Calculated properties

| Compound | Space group | Case | Functional | Remark | Result | lab value |
|---|---|---|---|---|---|---|
| Mg3Ir2ZnSi2 | P3m1 | - | DFT-r2SCAN | doubtful | phonon-limited electrical resistivity ρc at room temperature 323.5 μΩ cm | - |
| C₂SeSnTi₄ | P6̄m2, no. 187 | - | DFT-r2SCAN | doubtful | phonon-limited electrical resistivity ρc at room temperature 72.13 μΩ cm | - |
| AgCa₂P₂Pd | P6̄m2, no. 187 | - | DFT-PBEsol | doubtful | phonon-limited electrical resistivity ρc at room temperature 1276 μΩ cm | - |
| B₄HfY | P6/mmm, no. 191 | (1,1) superlattice | DFT-r2SCAN | doubtful: two programs disagree under PBEsol | phonon-limited electrical resistivity ρc at room temperature 10.19 μΩ cm | - |
| AlB₄Mg | P6/mmm, no. 191 | (2,2) superlattice | DFT-PBEsol | doubtful | phonon-limited electrical resistivity ρc at room temperature 6.471 μΩ cm | - |
| AgRh₂Ru₃ | P3m1, no. 156 | - | DFT-r2SCAN | doubtful | phonon-limited electrical resistivity ρc at room temperature 32.85 μΩ cm | - |
| AgCdScY | P4mm, no. 99 | - | DFT-r2SCAN | - | phonon-limited electrical resistivity ρc at room temperature 77.99 μΩ cm | - |
| MoTi₂Zn₃ | P4/mmm, no. 123 | - | DFT-r2SCAN | - | phonon-limited electrical resistivity ρc at room temperature 49.36 μΩ cm; electron-phonon coupling strength λ 0.466; electronic mean free path at room temperature 6.353 nm | - |
| HfN₆Nb₃Ta₂ | P6̄m2, no. 187 | - | DFT-PBEsol | doubtful | phonon-limited electrical resistivity ρc at room temperature 33.51 μΩ cm | - |
| CaZnSi | P4/nmm | - | DFT-r2SCAN | doubtful | phonon-limited electrical resistivity ρc at room temperature 515.2 μΩ cm | - |
| TaW2VP4 | P-6m2 | - | DFT-r2SCAN | doubtful | phonon-limited electrical resistivity ρc at room temperature 17.50 μΩ cm | - |
| Y2NiMg | P4/mmm | - | DFT-PBEsol | doubtful | phonon-limited electrical resistivity ρc at room temperature 44.10 μΩ cm | - |
| As₂BaPd₂Sr | P3̄m1, no. 164 | - | DFT-PBEsol | doubtful | phonon-limited electrical resistivity ρc at room temperature 535.3 μΩ cm; electronic mean free path at room temperature 4.038 nm | - |
| AuPd | P3̄m1, no. 164 | - | DFT-r2SCAN | - | phonon-limited electrical resistivity ρc at room temperature 9.120 μΩ cm; electron-phonon coupling strength λ 0.237; electronic mean free path at room temperature 13.70 nm | AuPd (alloy, Fm-3m): resistivity 23.53 μΩ cm (293 K, recommended value from a critical evaluation of measurements) |
| C₂Si₂V₃W | P3m1, no. 156 | - | DFT-r2SCAN | doubtful | phonon-limited electrical resistivity ρc at room temperature 50.51 μΩ cm | - |
| AlB2-type hafnium diboride | - | - | DFT-r2SCAN | doubtful: two programs disagree under PBEsol | phonon-limited electrical resistivity ρc at room temperature 5.699 μΩ cm | resistivity 10 μΩ cm |